With r2SCAN+rVV10, we obtain for PbTe [No. 166] a volume of 34.5 Å³/atom. Measurements on PbTe (Fm-3m) find a volume of 33.60 Å³/atom (diffraction).